DFT (PBEsol) gives orthorhombic CuHgO (Cmme, #67) (on the lattice of InCuO) a calculated band-gap energy of 0.00 eV. DFT-LDA predicts that zinc blende GaN (F-43m, #216) (+1.6% uniaxial strain along [001]) has a strain-induced change in total energy of 1.584 meV per atom and a tension-positive uniaxial stress of 2.911 GPa. DFT (PBEsol) gives orthorhombic FeIn2La (Cmmm, #65) a formation enthalpy of -0.20 eV atom⁻¹. WC predicts that HfWN2 (P-6m2) (-2.4% uniaxial strain along [0001]) has an electronic density of states near the Fermi level (within about 0.2 eV) of 0.378 states/eV per atom. DFT-LDA gives rhombohedral AlC5Ta3Zr (R3m, #160) (-1.5% uniaxial strain along [0001]) an a-axis lattice constant of 3.148 Å, a unit-cell edge length c of 37.75 Å, a D_calc of 11.09 g/cm³, a mean nearest-neighbour (NN) spacing of 2.198 Å, a minimum first-shell distance around Ta of 2.188 Å and a distance from tantalum to the furthest atom in its first coordination sphere of 2.211 Å. GFN1-xTB (tight binding) gives tetragonal ordered Sn0.0625Si0.4375Ge0.5 (P-4m2, #115) (remark: doubtful: the gap is so narrow that the bands may be inverted) an effective mass of electrons of 0.36 mₑ. DFT (PBE) gives tetragonal B4CoIr10Mg4Ni (P4/m, #83) (-3.6% biaxial strain in the (001) plane) a magnetization M of 0.08 μB/atom. HSEsol predicts that gamma-LiO5V2 has a calculated band-gap energy of 2.51 eV. r2SCAN meta-GGA predicts that hexagonal Ge (P63/mmc, #194) has a volume per atom of 18.8 A^3/atom. When Ge (Fd-3m) is measured, the volume is 22.64 Å³/atom (298 K, diffraction). DFT (PBE) predicts that PdNiGe (P3m1) (-1.6% biaxial strain in the (0001) plane) has an electronic density of states near the Fermi level (within about 0.2 eV) of 0.444 states/eV per atom, a strain-induced change in total energy of 2.124 meV per atom and an average of the two in-plane principal stresses (tension taken as positive) of -1.566 GPa. PET-MAD-S 1.6 (machine-learned potential) predicts that rhombohedral ordered Sn0.125Ge0.125Si0.75 (R3m, #160) has a volume per atom of 22.1 A^3/atom. MACE-MPA-0 (machine-learned potential) gives monoclinic BN4Sc3 (Pm, #6) (at 6 GPa) a volume per atom of 11.8 A^3/atom. DFT-LDA predicts that zinc-blende CdTe (F-43m) has an E − E_rocksalt of -14.01 meV per atom. MACE-MPA-0 (machine-learned potential) gives tetragonal perovskite O3RbTa (P4mm, #99) a formation enthalpy of -2.72 eV atom⁻¹. DFT (PBE) predicts that trigonal NTiW (P31m, #157) (-2.4% biaxial strain in the (0001) plane) has an a-axis lattice constant of 5.016 Å, a unit-cell edge length c of 4.913 Å, a D_calc of 11.44 g/cm³, a mean nearest-neighbour (NN) spacing of 2.067 Å, a minimum first-shell distance around W of 2.060 Å and a distance from tungsten to the furthest atom in its first coordination sphere of 2.098 Å. DFT (PBEsol) predicts that cubic Mn2SiV (Fm-3m, #225) has a formation enthalpy of -0.60 eV atom⁻¹. SCAN gives tetragonal Fe2KSb2 (I4/mmm, #139) (remark: doubtful) an electronic density of states near the Fermi level (within about 0.2 eV) of 0.405 states/eV per atom. DFT (PBEsol) predicts that cubic NiPSc (F-43m, #216) has a volume per atom of 14.8 A^3/atom. DFT (PBEsol) gives rhombohedral ordered PbS0.75Se0.25 (R-3m, #166) (-0.8% uniaxial strain along [0001]) a strain-induced change in total energy of 0.283 meV per atom and a tension-positive uniaxial stress of -0.414 GPa. SevenNet-l3i5+D3(BJ) (machine-learned potential) predicts that tetragonal ordered Sc0.5In0.5N (P4/mmm, #123) (-3% uniaxial strain along [110], other dimensions held) has a strain-induced change in total energy of 13.23 meV per atom and a tension-positive uniaxial stress of -12.44 GPa. DFT-LDA gives β-MgCl2 (P-3m1) a calculated direct gap Eg,dir of 5.343 eV. Experiment gives MgCl2 (R-3m) a band gap of 9.2 eV. MACE-MPA-0 (machine-learned potential) predicts that rhombohedral Au6LuY (R-3m, #166) has a lowest zone-centre optic mode frequency (negative when imaginary) of 27.85 cm⁻¹. PBE+D3 predicts that trigonal ordered Ga0.5Al0.5N (P3m1, #156) (-1% biaxial strain in the (11-20) plane) has a volume per atom of 11.0 A^3/atom. GW (G₀W₀@PBE) gives PtS (P42/mmc) (+5.4% shear strain between [110] and [001]) a calculated direct gap Eg,dir of 1.296 eV. When PtS (tetragonal, B17, P42/mmc) is measured, the band gap is 0.64 eV (polycrystal, thermal gap, p-type). DFT (PBEsol) gives trigonal ordered Ge0.125Si0.875C (P3m1, #156) an elastic stiffness c13 of 58.48 GPa, an elastic stiffness c33 of 531.6 GPa, an elastic stiffness c44 of 152.8 GPa, a Poisson's ratio (Hill) of 0.175, a Vickers hardness (empirical model) of 27.28 GPa and an isotropic aggregate VP of 11.28 km s⁻¹. HSE06 hybrid DFT predicts that trigonal CaGe2 (P-3m1, #164) has a calculated band-gap energy of 0.00 eV. DFT (PBE) predicts that tetragonal ordered Mg0.25Zn0.75O (I-42m, #121) (+1.5% biaxial strain in the (100) plane) has a lowest zone-centre optic mode frequency (negative when imaginary) of 134.3 cm⁻¹. DFT (PBEsol) gives L12 AuPd3 (Pm-3m, #221) a volume per atom of 15.1 A^3/atom. LAK predicts that trigonal Cu2In (P-3m1, #164) (remark: doubtful) has a ⟨vF⟩ of 10.32 10⁵ m/s. DFT (PBE) predicts that rhombohedral ordered Sc1.5Ga0.5YN3 (R3, #146) has a Debye temperature from elastic constants of 458.6 K. PET-MAD-S 1.6 (machine-learned potential) gives trigonal BaMgNa2O8P2 (P-3, #147) (-2.25% biaxial strain in the (0001) plane) a volume per atom of 11.7 A^3/atom. As measured, unstrained BaMgNa2O8P2 (P-3) has a volume of 12.17 Å³/atom (diffraction). DFT (PBEsol) predicts that trigonal CNTa4 (P312, #149) (+0.8% biaxial strain in the (11-20) plane) has an out-of-plane strain ε⊥ for the (11-20) orientation of -0.702 %.